## AgI (space group Cmme)
r²SCAN+D3(BJ) results
computed energy gap: 2.47 eV
expt.: AgI (P63mc): band gap = 2.8 eV

## Nb₃Ge₅As (space group C2)
LDA results
volume per atom: 15.8 Å3/atom

## tetradymite-type Bi2Te2Se (space group R-3m), +3.6% shear strain between [11-20] and [1-100]
DD-r²SCANH results
computed energy gap: 0.64 eV
expt.: unstrained Bi2Te2Se (R-3m): band gap = 0.3 eV

## LaRh₂B₂O (space group I4/mmm), strained +4.5% in shear between [110] and [001]
HSE06 results
electronic density of states near the Fermi level (within about 0.2 eV): 0.278 states/eV per atom
E(ε) − E(0): 7.399 meV per atom
tangential stress: 4.306 GPa

## Rb₂YSbTe₄ (space group P2/m), at the lattice parameters of K₂YSbTe₄
r2SCAN results
mean distance to the closest neighbouring atom: 3.198 Å
average of the 6 shortest interatomic distances from the Rb site: 3.557 Å

## LiNbO3-type MgTiO₃, +2% (10-10) biaxial strain, out-of-plane dimension fixed
r2SCAN results
mean distance to the closest neighbouring atom: 1.895 Å
minimum distance from O to its nearest neighbors: 1.846 Å
largest O–ligand distance in the first coordination shell: 2.208 Å

## Ba₂PdCuP₂ (space group Amm2)
LDA results
remark: doubtful
electronic density of states near the Fermi level (within about 0.4 eV): 0.346 states/eV per atom

## ScTe (space group P4/nmm)
r2SCAN results
(ρλ)_ab: 14.33 10⁻¹⁶ Ω m²
ρλ figure of merit for c-axis transport: 75.33 10⁻¹⁶ Ω m²
relative energy E_rel vs. the NiAs-type polymorph: 60.93 meV per atom

## ordered K₀.₇₅Rb₀.₂₅TlS (space group P3m1)
HSE06 results
remark: doubtful: it includes the strain energy of another functional's geometry
enthalpy of mixing ΔH_mix from the P3m1 end members RbTlS and KTlS: 0.978 meV per atom

## Co₂AlGe (space group P4/mmm), at the lattice parameters of Co₂AlSi
r2SCAN results
frequency of the lowest Γ-point optical mode (negative values denote imaginary frequencies): 180.9 cm-1

## RuPt (space group P-6m2)
HSE06 results
electronic density of states near the Fermi level (within about 0.2 eV): 1.070 states/eV per atom
Fermi-surface average of vF: 4.285 10⁵ m/s

## LiSn₂I₅ (space group C2)
PBEsol results
computed energy gap: 1.04 eV

## ZrTiSi (space group I4/mmm), +2.4% biaxial strain in the (001) plane
HSE06 results
electronic density of states near the Fermi level (within about 0.2 eV): 0.766 states/eV per atom
E(ε) − E(0): 15.80 meV per atom
⟨σ∥⟩ (tension positive): 5.759 GPa

## AlB₂N₃ (space group P3m1)
PET-OMat-S (machine-learned potential) results
volume per atom: 7.5 Å3/atom

## Lu₂BiAsO₈ (space group C2), +2.4% (001) biaxial strain, out-of-plane dimension fixed
r2SCAN results
remark: without LO-TO splitting
highest optical phonon frequency at Γ: 753 cm-1

## ordered TlCl₀.₄Br₀.₆ (space group C2/m)
PET-MAD-S 1.6 (machine-learned potential) results
bulk modulus B0: 19 GPa